Formula	Symmetry	System	lab value	Method	Remark	Highest Γ-point phonon frequency [1/cm]
GaAlNP	Pmm2	-	-	MACE-MPA-0 (machine-learned potential)	without LO-TO splitting	498
rock-salt NaCl	Fm-3m	-	NaCl (Fm-3m): highest zone-centre phonon = 164 cm⁻¹ (film, far-infrared transmission)	SevenNet-0 (machine-learned potential)	without LO-TO splitting	149
Si4 Ti2 W3	C2/m, monoclinic	-	-	MACE-MPA-0 (machine-learned potential)	without LO-TO splitting	382
L21 NbFe2Al	-	-	-	DFT-PBEsol	without LO-TO splitting	347
Se2 W1	-	two-dimensional crystal, strained +3% along both in-plane axes	-	GFN1-xTB (tight binding)	without LO-TO splitting	297
Ta2Nb3N5	P-6m2	-1.5% biaxial strain in the (0001) plane	-	DFT-r2SCAN	without LO-TO splitting	649
Si2 Ta1 Ti1	Cmmm, orthorhombic	-2% isotropic strain within the (001) plane	-	PET-OMat-S (machine-learned potential)	without LO-TO splitting	379
w-BN	P63mc	-	BN (hexagonal, AA' stacking, P63/mmc): highest zone-centre phonon = 1366 cm⁻¹ (Raman spectroscopy)	PBEsol+D3(BJ)	without LO-TO splitting	1125